With r2SCAN, we obtain for LiCaZn2Ge2 (P-3m1) a crystal elongation from the Wulff construction of 1, a flatness of the minimum-surface-energy crystal shape of 1.2, a percentage of total facet area from the dominant form in the equilibrium morphology of 38 %, an average surface energy of the equilibrium crystal shape of 0.73 J m⁻², a formation energy at a particle size of 5 nm of -0.322 eV atom⁻¹ and a sphericity of the equilibrium crystal shape of 0.92.
With HSE06, we obtain for Al2WO6 (P4_2/mnm) a theoretical band gap of 3.0 eV.
Calculations on Ba2BiSbO6 (R-3) with HSE06 yield a theoretical band gap of 2.9 eV.
Calculations on Ag2CdSiTe4 (I-42m) with HSE06 yield a HSE06 hole complexity factor of 0.8, a minimum effective mass of holes over all directions at the HSE06 level of 0.39 m_0, a mh* in the heaviest direction (HSE06) of 0.52 m_0, a minimum same-k energy spacing between the topmost valence band and the next near the valence band maximum in HSE06 of 0.09 eV, an assured p-type complexity factor at the HSE06 level of 0.8 and an assured HSE06 hole DOS effective mass of 0.36 m_0.
With r2SCAN, we obtain for the C_i defect in Hf2Ta2C3 (C2/m) an Eb of one added C atom of 1.17 eV, a relaxation volume Ω_rel of an interstitial carbon atom of -0.2 Å³ and a change in total magnetization of the cell upon insertion of one C atom of 0.00 μB.
Calculations on V2Cr3Si3 (Ibam) with r2SCAN yield a mass density of 5.59 g/cc, an E_compound − E_competing phases of 15 meV/atom, an energy of cohesion of 4.60 eV atom⁻¹ and a density of states at the Fermi energy of 0.58 per eV per atom.
Calculations on the (100) CuCrAs2Se6 surface (C2) with r²SCAN+rVV10 (remark: perhaps lowered by a distortion) yield a surface energy per unit area of 0.4 J m⁻².
With r²SCAN, against HSE06's band edges, we obtain for the B_Si defect in 6H-silicon carbide a min(ET − EV, EC − ET) for the deepest defect level of 0.42 eV and an acceptor ionization energy ΔEA from the valence band edge of 0.42 eV.
Calculations on YMg3Ni (P2_1/m) with r²SCAN+rVV10 yield a mass density of 3.48 g/cc, an E_compound − E_competing phases of 24 meV/atom, an energy of cohesion of 3.08 eV atom⁻¹ and a density of states at the Fermi energy of 0.41 per eV per atom.
Calculations on the (211) TmNiB4 surface (Pbam) with RPBE yield a RPBE molecular adsorption energy of H2S of -0.43 eV.
Calculations on the (310) CaCu2Sn2 surface (C2/m) with r2SCAN yield a work function φ of 3.9 eV.
Calculations on Heusler LiNi2Sn with r2SCAN yield a volume of 13 A^3/atom. In the lab, it shows a volume of 13.25 Å³/atom (diffraction).
Calculations on Ba4Ag4Ge2Te9 (Pbam) with r2SCAN yield a bulk modulus of 35 GPa.
With r²SCAN+rVV10, we obtain for Co5Ni (P-62m) a magnetic moment of 1.6 μB per atom.
With r2SCAN, we obtain for Fe3CoAl (Cm) a volume of 12 A^3/atom.
With r²SCAN+rVV10, we obtain for Ba2PtSn6 (P-3m1) a mass density of 7.70 g/cc, an E_compound − E_competing phases of 49 meV/atom, an energy of cohesion of 4.10 eV atom⁻¹ and a density of states at the Fermi energy of 0.41 per eV per atom.